{"compound": "Cu2ZnGeS2Te2", "space_group": "Fmm2", "system": "under 4 GPa", "method": "HISS", "calculated Eg [eV]": 0.92}
{"compound": "Sc2InAlN4", "space_group": "P4mm", "method": "PBEsol", "remark": "doubtful: the gap is so narrow that the bands may be crossed or inverted", "calculated Eg [eV]": 0.11}
{"compound": "orthorhombic CdP2", "method": "HSE06", "calculated Eg [eV]": 2.10, "experimental value": "CdP2 (phase not stated): band gap 2.02 eV"}
{"compound": "AgSnSb", "space_group": "F-43m", "system": "+1.5% uniaxial strain along [001]", "method": "HISS+SOC", "calculated Eg [eV]": 0.00}
{"compound": "BaO2", "space_group": "C2/m", "system": "cell parameters taken from SrO2", "method": "DD-RSH-CAM", "calculated Eg [eV]": 5.30}
{"compound": "BaAl2O4", "space_group": "Ama2", "system": "(001)-plane biaxial strain: +2%", "method": "LDA", "calculated Eg [eV]": 3.77, "experimental value": "BaAl2O4 (P63): optical gap 6.5 eV (roughly, at 10 K, by ultraviolet excitation spectroscopy, on a powder)"}
{"compound": "YPb2", "space_group": "Cmcm", "system": "-0.75% biaxial strain in the (100) plane", "method": "HSE06", "calculated Eg [eV]": 0.00}
{"compound": "vaesite (NiS2)", "method": "HSE06", "calculated Eg [eV]": 0.00, "experimental value": "band gap 0.3 eV (cubic pyrite, 300 K, optical studies)"}
{"compound": "Sr2Ru4Si3Ge", "space_group": "Amm2", "method": "HSE06", "calculated Eg [eV]": 0.00}
{"compound": "ordered Hg0.25Zn0.75Te", "space_group": "Cm", "method": "DSH", "calculated Eg [eV]": 1.71}
{"compound": "SrNiTeO6", "space_group": "P312", "system": "(0001)-plane biaxial strain: +3.6%", "method": "DD-RSH-CAM+SOC", "calculated Eg [eV]": 4.21}
{"compound": "Ti3TaIn2", "space_group": "P4/mmm", "system": "under 2.5 GPa", "method": "LAK", "calculated Eg [eV]": 0.00}